Computed values

## indium aluminum oxide InAlO$_3$ (P6$_3$/mmc)
GW (G0W0 from PBEsol) results
calculated direct band gap: 4.447 eV

## rutile (TiO$_2$), +2% uniaxial strain along [001]
GW (G0W0 from PBE) results
calculated direct band gap: 3.097 eV
measured: unstrained TiO2 (rutile, P42/mnm): smallest direct gap 3.2 eV

## copper zinc tin sulfide Cu$_2$ZnSnS$_4$ (I$\bar{4}$)
LDA results
calculated direct band gap: 0.267 eV

## ScSb$_3$Se$_2$Te$_4$, nanosheet, +1.2% uniaxial strain in its plane, at right angles to a shortest lattice vector
HSE results
calculated direct band gap: 1.594 eV

## cristobalite-like BAsO$_4$
GGA-PBE results
calculated direct band gap: 4.912 eV

## LiGaAs2O7 (C2)
LDA results
calculated direct band gap: 2.853 eV

## thallium rubidium gold oxide TlRbAu$_2$O$_4$ (Amm2)
GGA-PBEsol results
remark: doubtful
calculated direct band gap: 1.544 eV

## CdZn4O5 (I-4m2)
LAK results
calculated direct band gap: 0.911 eV

## HfSSe (P3m1)
HSE results
calculated direct band gap: 2.383 eV

## zinc-blende AlP (F-43m), on the lattice of GaP
GW (G0W0 from PBEsol) results
calculated direct band gap: 3.997 eV
measured: unstrained AlP (F-43m): smallest direct gap 3.6 eV (298 K, at zone centre)

## Ga2AlP3 (P3m1)
WC results
calculated direct band gap: 1.851 eV

## Sr2H3I (P-3m1), -1% uniaxial strain along [1-100]
LDA results
calculated direct band gap: 2.337 eV

## GeBiSb$_3$Te$_7$ (P3m1)
GGA-PBE results
calculated direct band gap: 0.236 eV

## indium telluride InTe, nanosheet
GGA-PBEsol results
calculated direct band gap: 1.666 eV

## ordered AlAs$_{0.5}$Sb$_{0.5}$ (P$\bar{4}$m2), +3% biaxial strain in the (001) plane, other dimensions held
revPBE results
calculated direct band gap: 0.614 eV

## WMoO6, sheet, +1.2% uniaxial strain along a shortest lattice vector
PW91 results
calculated direct band gap: 1.873 eV

## ordered Mg$_{0.5}$Zn$_{0.5}$O (P3m1)
PBE+D3 results
calculated direct band gap: 1.678 eV
measured: Mg0.5Zn0.5O (alloy, P63mc): band gap 4.5 eV (film)

## gallium selenide GaSe, nanosheet
HSE results
calculated direct band gap: 3.000 eV

## ordered Cd$_{0.8}$Hg$_{0.2}$Se$_{0.4}$Te$_{0.6}$ (Imm2)
HSE06+D3(BJ) results
calculated direct band gap: 1.001 eV

## barium gold oxide BaAu$_2$O$_4$ (I4$_1$/a)
HSE06@PBE results
calculated direct band gap: 3.085 eV

## wurtzite MgTe (P63mc)
PBE0 results
calculated direct band gap: 3.814 eV
measured: band gap 3.49 eV (β, wurtzite, direct)

## K2NaGaP2 (Ibam), +3% uniaxial strain along [010]
HSE06@PBE results
calculated direct band gap: 1.898 eV

## Hf3N4 (I-43d)
GGA-PBE results
calculated direct band gap: 1.993 eV
measured: Hf3N4 (cubic (c-Hf3N4), I-43d): band gap 1.8 eV

## ordered Hf$_{0.5}$Zr$_{0.25}$Ti$_{0.25}$Se$_2$ (I$\bar{4}$2m)
GW (G0W0 from PBE) results
calculated direct band gap: 1.082 eV